Ti$_4$O$_5$ (I4/m) | r2SCAN+U | energy of formation -2.90 eV per atom
CuGa(Te$_{0.25}$Se$_{0.75}$)$_2$ (I$\bar{4}$2d), configurationally random alloy | r2SCAN+rVV10 | energy of formation -0.49 eV per atom
TiTa3C4 (Pm-3m) | r²SCAN | energy of formation -0.81 eV per atom
Ba$_2$V$_{0.25}$Fe$_{0.75}$O$_4$ (P2$_1$/c), configurationally random alloy | r2SCAN+U | energy of formation -2.61 eV per atom
TaMoS$_4$ (Cm) | r2SCAN+rVV10 | energy of formation -1.09 eV per atom
KHfS$_2$F (P2$_1$/m) | r²SCAN | energy of formation -2.40 eV per atom
AgMg$_2$InS$_4$ (I$\bar{4}$2m) | r²SCAN | energy of formation -1.11 eV per atom
AgIn0.5Al0.5Te2 (I-42d), random alloy | r2SCAN+rVV10 | energy of formation -0.36 eV per atom
chalcopyrite MgSiP2 (I-42d) | r²SCAN | energy of formation -0.53 eV per atom
Te4O9 (R-3) | r2SCAN+rVV10 | energy of formation -1.10 eV per atom
Mo$_3$SeTe$_3$ (R$\bar{3}$), configurationally random alloy | r²SCAN | energy of formation -0.37 eV per atom
NbFeP (Pnma) | r²SCAN | energy of formation -0.79 eV per atom
Co21GeWB6 (Fm-3m), random alloy | r²SCAN | energy of formation -0.12 eV per atom
CaCo$_4$(TeO$_3$)$_4$Cl$_2$ (C2/c) | r2SCAN+U+rVV10 | energy of formation -1.44 eV per atom
Bi$_2$S$_3$ (C2/m) | r2SCAN+rVV10 | energy of formation -0.42 eV per atom [measured: Bi2S3 (Pnma): formation enthalpy -143.1 kJ/mol (298 K, tabulated standard enthalpy of formation)]
Bi$_4$Te$_{1.5}$Se$_{1.5}$ (R$\bar{3}$m), configurationally random alloy | r2SCAN+rVV10 (remark: HSE06's gap comes out narrower than the semilocal one, so one of them is wrong) | energy of formation -0.25 eV per atom
Na$_3$NpI$_7$ (Cm) | r2SCAN+rVV10 | energy of formation -1.25 eV per atom
Cu$_2$ZnSi$_{0.75}$Ge$_{0.25}$Te$_4$ (I$\bar{4}$2m), configurationally random alloy | r2SCAN+rVV10 | energy of formation -0.20 eV per atom
Ba3MnN3 (P63/m) | r²SCAN | energy of formation -0.82 eV per atom
C$_{12}$H$_{12}$Eu$_2$O$_{16}$ (P$\bar{1}$) | r2SCAN+rVV10 | energy of formation -1.14 eV per atom
AlGaN (Al fraction 0.25) (P6$_3$mc), configurationally random alloy | r²SCAN | energy of formation -0.90 eV per atom
Fe$_2$Ga$_2$S$_5$ (P6$_3$/mmc) | r2SCAN+rVV10 | energy of formation -0.66 eV per atom
AuAl1.476Ga0.524 (Fm-3m), random alloy | r²SCAN | energy of formation -0.41 eV per atom
Zr$_{0.75}$Nb$_{0.25}$O$_2$ (P2$_1$/c), configurationally random alloy | r²SCAN | energy of formation -3.47 eV per atom